Computed values

At the DFT (PBE) level, La2CoMnO6 (space group C2/m) shows a net moment of 0.60 μB/atom. Experimentally, La2CoMnO6 (P21/c) has a saturation moment per atom of 0.568 μB (powder, 5 K, vibrating-sample magnetometry at 5 T).

According to r²SCAN+rVV10, AsIO6 (space group R3) has a net moment of 0.00 μB/atom.

According to DFT (PBE), TaOs (space group Pmma) has a net moment of 0.00 μB/atom.

According to DFT (PBE), BiOBr (space group Pnma) has a net moment of 0.00 μB/atom.

At the r2SCAN meta-GGA level, Na5LiSi2O7 (space group P-1) shows a net moment of 0.00 μB/atom.

According to r2SCAN meta-GGA, Heusler Ru2TaAl has a net moment of 0.00 μB/atom.

According to DFT (PBE), TaVB4 (space group P6/mmm) has a net moment of 0.00 μB/atom.

According to r²SCAN+U, NaMnFeF6 (space group P321) has a net moment of 0.00 μB/atom.

According to r²SCAN+rVV10, Ga3V(OH)12 (space group P1) (remark: the magnetic order is undecided) has a net moment of 0.07 μB/atom.

According to r2SCAN meta-GGA, SrZrO3 (space group Imma) has a net moment of 0.00 μB/atom.

According to r2SCAN meta-GGA, K2AgCuF6 (space group C2/m) has a net moment of 0.00 μB/atom.

According to r²SCANh, GaAlP2 (space group P63mc) has a net moment of 0.00 μB/atom.